GeSeS in P21/c | Meep, on r2SCAN with the gap of HSE06 | wire grid polarizer contrast ratio at 193 nm 32.2 dB | wire-grid polarizer transmittance at 193 nm 25 %
Sn3TeSe2 in P21/c | r2SCAN+rVV10 | net magnetization 0.0 μB per atom
NaFe3(SO4)2(OH)6 in C2 | PBEsol+U | maximum electromechanical coupling coefficient k_t² 0.4 % | maximum longitudinal piezoelectric coefficient d33 2.7 pC/N | highest longitudinal piezoelectric stress constant 0.23 C/m2 | max. clamped-film piezoelectric constant e31,f 0.25 C/m2 | maximum longitudinal piezoelectric voltage coefficient 25.9 mV m/N | maximum energy harvesting figure of merit e31,f²/ε 0.5 GPa
PbCdTe2 in I-42d | r²SCAN | computed Eg 1.3 eV
SbAsO4 in C2/c | HSE | computed direct gap Eg^dir 3.56 eV | computed electronic band gap Eg with SOC included 3.46 eV
KCoO2 in I-42d | r2SCAN+U+rVV10 | formation enthalpy -1.4 eV/atom
Na2TiF6 in R3, (2-1-16) surface | r²SCAN (remark: perhaps lowered by a distortion) | surface energy σ 0.3 J/m^2
La2NiHfO6 in P21/c | r2SCAN+U | net magnetization 0.0 μB per atom
Bi8TiF6 in P4/nmm | HSE | computed Eg 1.0 eV
ordered In0.5Ga0.5N in I-42d, temperature: 300, bands: hse06, carriers: holes, doping: 19 | r2SCAN's bands fitted to HSE06's (with spin-orbit coupling) | E_CBM − E_VBM of the bands used (HSE06+SOC) 1.54 eV
Na2In2Bi2Sb5As in Pmn21 | strained cells' levels (r2SCAN, without spin-orbit coupling) | electron DP constant 3.2 eV
BS in P63/mmc | r2SCAN+D3 | sliding barrier ΔE_slide 1.38 meV/Å^2 | sliding energy barrier (higher value if there are two interlayer gaps) 1.38 meV/Å^2
KLuO2 in R-3m | r²SCAN | mean atomic volume 15 A^3/atom
Na2B3C3 in P63/mcm | r²SCAN | crystallographic density Dx 2.27 g cm⁻³ | formation energy with respect to competing phases 102 meV atom⁻¹ | cohesive energy per atom 5.50 eV/atom | N(EF) 0.23 per eV per atom
Si3C4 in Pna21 | r²SCAN | mean atomic volume 15 A^3/atom
Cd4BeSe5 in I-4 | AMSET without the carriers' screening of phonons (r2SCAN's bands fitted to HSE06's, with spin-orbit coupling) | AMSET-calculated hole mobility μh at 600 K 11 cm²/Vs | AMSET-calculated p-type power factor maximized over carrier concentration at 600 K 8.7 μW/(cm K²) | Seebeck coefficient calculated with AMSET at 600 K and a hole concentration of 10¹⁹ cm⁻³ 417 uV/K | p-type zT_max at 600 K for an assumed κ_lat 0.39 | hole mobility μh at 600 K along the second-highest-mobility axis (AMSET) 11 cm²/Vs | 1/τ_POP (holes, pure crystal, 600 K) 182.4 per ps
BaMo2O7 in Pa-3, (110) surface | r²SCAN | surface energy σ 0.3 J/m^2
scheelite-type SrMoO4 | HSE | computed Eg 5.2 eV
ZrRuOsSi in P4/nmm, temperature: 300, bands: hse06, carriers: holes, doping: 19 | strained cells' levels (r2SCAN, without spin-orbit coupling) | DP constant for holes 5.5 eV
Li6Cd5SnSb4 in P1 | r2SCAN+rVV10 | crystallographic density Dx 5.41 g cm⁻³ | formation energy with respect to competing phases 14 meV atom⁻¹ | cohesive energy per atom 2.36 eV/atom
orthorhombic Ti3Sn, (010) surface | r²SCAN | surface energy σ 1.5 J/m^2
CsAgZnTiS4 in P2 | HSEsol | net magnetization 0.0 μB per atom
FeSn2SbO8 in Immm, temperature: 300 | Boltzmann equation in PET-OMat, on a structure that the potential relaxed and DFT didn't | average κL at 300 K (MLIP, BTE) 23.38 W/(m K) | lattice contribution to the thermal conductivity at 300 K, maximum over all directions (Boltzmann transport, machine-learnt potential) 28.91 W/(m K) | lattice thermal conductivity along the least conductive direction at 300 K (BTE, machine-learned potential) 20.03 W/(m K) | MLIP-based Boltzmann-transport lattice thermal conductivity anisotropy (highest/lowest direction) at 300 K 1.44 | average lattice thermal conductivity without isotope scattering at 300 K from the Boltzmann transport equation with a machine-learned interatomic potential 24.02 W/(m K) | mean frequency-normalised phonon linewidth at 300 K from MLIP-based Boltzmann transport 1.00 %
HgBe3Te4 in C2 | HSEsol (remark: without LO-TO splitting) | highest Γ-point phonon frequency 507 cm⁻¹
Ge3Se2 in P-3m1 | HSE | crystallographic density Dx 4.98 g cm⁻³ | formation energy with respect to competing phases 114 meV atom⁻¹
NaLi2Sn in Fm-3m | r²SCAN | crystallographic density Dx 3.16 g cm⁻³ | formation energy with respect to competing phases 26 meV atom⁻¹ | cohesive energy per atom 2.21 eV/atom | N(EF) 0.43 per eV per atom
K4ZnOS2 in P21/c | HSE | mean atomic volume 25 A^3/atom
orthorhombic RhGe | r²SCAN | formation enthalpy -0.6 eV/atom [measured: formation enthalpy -113.8 kJ/mol (direct synthesis calorimetry)]
Ag2PdO3 in P63cm | r2SCAN's bands fitted to HSE06's (with spin-orbit coupling) | E_CBM − E_VBM of the bands used (HSE06+SOC) 1.39 eV
MoON in Pmn21 | r²SCAN | net magnetization 0.0 μB per atom
LiTaO2 in P63/mmc | HSE | computed Eg 2.7 eV
Ga in P42/mnm | r²SCAN | formation enthalpy 0.3 eV/atom